Calculated properties

ordered Zn₀.₂₅Cd₀.₇₅Se₀.₂₅Te₀.₇₅ [R3m] by HSE06 => mean electron effective mass 0.12 m_e
C₃NbTa₄W [P3m1] by PBEsol => volume 13.4 Å³/atom
YScCO [P63mc] by HSE06 => volume 15.3 Å³/atom
Cu₂HgSSe₃Ti [Cm], [001]–[010] shear strain: +4.5% by TASK => theoretical smallest direct gap 0.530 eV
ordered AlP₀.₈Sb₀.₂ [I-4] by PBEsol => static dielectric constant 11.4
Ca₂F₆Hg [Immm], +2.4% biaxial (001) strain at constant perpendicular cell length by PBEsol => energy relative to the unstrained cell 9.250 meV/atom, mean in-plane stress, positive in tension 4.266 GPa
LiOsPbTa [F-43m] by PET-OMat-S+D3(BJ) (machine-learned potential) => shear modulus (Hill average) 72.50 GPa, Young's modulus (Hill average) 191.4 GPa, elastic constant C11 242.6 GPa, elastic constant C12 144.2 GPa, elastic constant C44 94.03 GPa, Poisson's ratio (Hill average) 0.320
CoCuTiW [Pmmm], uniaxially strained by -1% along [001] by OFR2 => theoretical band gap 0.00 eV
PF₃ (trifluorophosphine) [Ama2], at 0.5 gigapascals by r2SCAN+D3(BJ) (remark: doubtful) => volume 16.2 Å³/atom
Be₄CsP₃ [P4/mmm], uniaxially strained by -1% along [100] by r2SCAN (remark: without LO-TO splitting) => highest zone-center phonon frequency 621 cm-1
AsTa₃ [Pm-3n] by r2SCAN => density of states within about 0.2 eV of the Fermi level 0.410 states/eV per atom
As₂CaLaPd₂ [P-3m1], +3.6% [11-20] uniaxial strain, lateral dimensions fixed by r2SCAN => lowest optical phonon at the zone centre (negative if imaginary) 61.91 cm⁻¹
ordered Ba₀.₅Ca₀.₅In₀.₂₅Ga₀.₇₅Al [I4mm] by PET-OMat-S (machine-learned potential) => shear modulus (Hill average) 19.35 GPa, Young's modulus (Hill average) 47.54 GPa, elastic constant C11 68.62 GPa, elastic constant C12 10.00 GPa, elastic constant C13 19.45 GPa, elastic constant C33 35.60 GPa
Al₂NbRu₃ [Cmmm] by HSE06 => volume 14.0 Å³/atom
BP₂Ti₆ [P-62m] by MACE-MPA-0 (machine-learned potential) => bulk modulus 165 GPa
Ga₂Te₃ (digallium tritelluride) [R-3m], lattice parameters set to In₂Te₃ values by r2SCAN+rVV10 => theoretical band gap 0.00 eV; vs expt.: unstrained Ga2Te3 (sphalerite type, F-43m): band gap 1.1 eV
CoH₆Sc [R-3m] by HSE06 => theoretical smallest direct gap 2.050 eV
ordered PbS₀.₂₅Te₀.₇₅ [R3m] by r2SCAN => density 6.041 g/cm³, mean distance to the nearest neighbour 2.960 Å, lattice constant a 4.342 Å, lattice constant c 62.80 Å, mean distance from the Pb site to its 4 nearest neighbours 3.138 Å
AlMg₂Pd₂ [Immm], uniaxially strained by +0.5% along [001] by HSE06 => lowest optical phonon at the zone centre (negative if imaginary) 75.20 cm⁻¹
Hf₂MoP₅Ta₂ [P-6m2] by PET-OMat-S (machine-learned potential) => lowest optical phonon at the zone centre (negative if imaginary) 70.32 cm⁻¹
CuPd₂Sn [Fm-3m], lattice parameters set to HfPd₂Sn values by r2SCAN => lowest optical phonon at the zone centre (negative if imaginary) 64.93 cm⁻¹
AlBiLiO₆Sc [R3], uniaxially strained by -1.5% along [1-100] by PBEsol => volume 10.9 Å³/atom
BaF₆NbTa [P312] by r2SCAN => theoretical band gap 0.36 eV
ordered AlAs₀.₅Sb₀.₅ [R3m] by MACE-MPA-0 (machine-learned potential) => shear modulus (Hill average) 27.75 GPa, Young's modulus (Hill average) 72.22 GPa, elastic constant C11 102.0 GPa, elastic constant C12 39.61 GPa, elastic constant C13 37.24 GPa, elastic constant C33 112.9 GPa
RbSnInF6 [P1] by GAM (remark: doubtful: it includes the strain energy of another functional's geometry) => formation energy -2.61 eV/atom
hcp hafnium, -1% isotropic strain within the (10-10) plane by PBEsol => volume 21.3 Å³/atom; vs expt.: unstrained Hf (P63/mmc): volume 22.38 Å³/atom (diffraction)
CoW [P4/mmm] by HSE06 (remark: doubtful: it includes the strain energy of another functional's geometry) => formation energy 0.46 eV/atom
AlF₆Sc [Fm-3m] by TM (remark: doubtful) => mean electron effective mass 6.35 m_e
Cu₂NaPSe₄ [I-42m] by LDA => volume 21.5 Å³/atom
AgF (silver(I) fluoride) [P6₃/mmc], +2.4% isotropic strain within the (0001) plane by r2SCAN => volume 14.5 Å³/atom; vs expt.: unstrained AgF (Fm-3m): volume 14.89 Å³/atom (diffraction)
wurtzite boron arsenide, +0.5% isotropic strain within the (10-10) plane by PET-OMat-S (machine-learned potential) => volume 14.1 Å³/atom; vs expt.: unstrained BAs (F-43m): volume 13.63 Å³/atom (diffraction)
ordered In₀.₂₅Ga₀.₇₅P₀.₅As₀.₅ [P3m1], at 4 gigapascals by HSE06 => volume 21.9 Å³/atom